Ca1 Cu2 In1 [Fm-3m] was studied in r2SCAN, where its E_f equals -0.14 eV atom⁻¹.
Tl2SnSb2Se6 [P-3] was studied in r2SCAN+rVV10, where its theoretical E_gap equals 0.77 eV.
LuMgPb [I4/mmm] was studied in r2SCAN, where its modulus of elasticity in shear equals 37.7 GPa and its E equals 94 GPa.
Within PBE, Mg1 Sm1 Zn4 [F-43m] (remark: 4f moments left out) is found to have a magnetization M of 0.00 μB/atom.
Within r2SCAN, BP3N6 [P21] is found to have a magnetization M of 0.00 μB/atom.
Mn1 S3 [P2_1/m] was studied in PBE, where its density equals 2.82 g/cc, its energy above the convex hull of competing phases equals 89 meV/atom, its atomisation energy per atom equals 3.61 eV atom⁻¹ and its DOS at the Fermi level equals 0.47 per eV per atom.
Within PBE, Ba2 O1 Te2 [Immm] is found to have an E_f of -1.55 eV atom⁻¹.
molysite (FeCl3) [R-3] was studied in r2SCAN+rVV10, where its volume per atom equals 22.8 Å^3/atom. When it is measured, the volume is 23.04 Å³/atom (diffraction).
Ba1 O3 V1 [P6_3/mmc] was studied in r2SCAN, where its density equals 5.74 g/cc, its energy above the convex hull of competing phases equals 114 meV/atom and its atomisation energy per atom equals 5.96 eV atom⁻¹.
Within r2SCAN+U fit to orders, mean field, Co1 F4 Li1 [P2_1/c] (transition: Néel) is found to have a mean-field T_N from exchange constants fitted to magnetic orderings of 221 K.
Within PBEsol+DMFT at 600 K, paramagnetic, Br6 Mn1 Ti2 [P-31m] (double counting: following, kelvin: 600) is found to have a paramagnetic DFT+DMFT gap of 1.1 eV, a largest long-lived local moment of the paramagnet along a single axis from dynamical mean-field theory of 4.9 Bohr magnetons and a largest equal-time local moment along one axis in DMFT of 4.88 Bohr magnetons.
Within r2SCAN, Cs1 Mg2 P3 Zn2 [P-4m2] is found to have an E_f of -0.63 eV atom⁻¹.
Within r2SCAN, elpasolite Cs2KScCl6 [Fm-3m] is found to have a density of 2.88 g/cc, an energy above the convex hull of competing phases of -9 meV/atom and an atomisation energy per atom of 3.82 eV atom⁻¹.
Ce1 Pt3 Si1 [P4mm] was studied in r2SCAN, where its E_f equals -1.15 eV atom⁻¹.
La1 Mn1 O4 [I4_1/amd] was studied in r2SCAN+U, where its volume per atom equals 14.9 Å^3/atom.
Within r2SCAN+D3, F2 H3 N1 P2 [Cc] is found to have an E_f of -0.92 eV atom⁻¹.
Within r2SCAN, B2 Be1 O6 Sn1 [R-3] is found to have a density of 4.81 g/cc and an atomisation energy per atom of 5.94 eV atom⁻¹.
Within r2SCAN, Co1 Cs1 O2 [I-42d] is found to have a volume per atom of 17.7 Å^3/atom.
Al1 F5 Sr1 [P2_12_12_1] was studied in r2SCAN, where its volume per atom equals 12.2 Å^3/atom. When Al1 F5 Sr1 (P21/c) is measured, the volume is 12.76 Å³/atom (295 K, diffraction).
Y2Au [Pnma] was studied in r2SCAN, where its density equals 7.85 g/cc, its atomisation energy per atom equals 4.60 eV atom⁻¹ and its DOS at the Fermi level equals 0.84 per eV per atom.
Within HSE06, Li2 N2 Si1 [I-42d] is found to have a theoretical E_gap of 5.80 eV.
H10 Li3 Ni2 [Fmmm] was studied in r2SCAN, where its q_Bader(H) equals -0.34 e.
AcNbO4 [I41/amd] was studied in HSE06, where its theoretical E_gap equals 5.95 eV.
Within r2SCAN+U, Cl7 Fr3 Ni2 [Cmmm] is found to have an E_f of -1.65 eV atom⁻¹.
wurtzite MgS [P63mc] was studied in HSE06, where its theoretical E_gap equals 4.52 eV.
Within a Pourbaix diagram (r2SCAN+rVV10, with tabulated energies of ions and oxides), La1 O1 Se1 [I4_1/acd] is found to have a max. dissolved or volatilized atom fraction (O and H not counted, pH 7, E = −0.7 to 0.7 V) of 100 %, a PBR based on oxygen-containing solid products at the largest decomposition driving force (pH 7, −0.7 to 0.7 V) of 0.0 and a maximum aqueous decomposition free energy ΔG_pbx between −0.7 and 0.7 V at pH 7 of 0.55 eV atom⁻¹.
Within r2SCAN, NaZnAs [P-6m2] is found to have a density of 4.01 g/cc, an energy above the convex hull of competing phases of 38 meV/atom and an atomisation energy per atom of 2.31 eV atom⁻¹.
Within PBE, Ag3 Cl6 Gd1 [R-3] is found to have a density of 2.54 g/cc, an energy above the convex hull of competing phases of 34 meV/atom and an atomisation energy per atom of 3.17 eV atom⁻¹.
K2 O6 Os1 Ta1 [Fm-3m] was studied in r2SCAN, where its magnetization M equals 0.00 μB/atom.
Within r2SCAN, Fe3Sn [Pm-3m] is found to have a density of 8.49 g/cc, an atomisation energy per atom of 4.22 eV atom⁻¹ and a DOS at the Fermi level of 0.393 per eV per atom.
Within r2SCAN+U, Cs2 Fe1 Mg1 O4 [I-4] is found to have a theoretical E_gap of 0.81 eV.
Within r2SCAN+U+rVV10, Co2CrBr6 [Pnnm] is found to have an E_f of -0.72 eV atom⁻¹.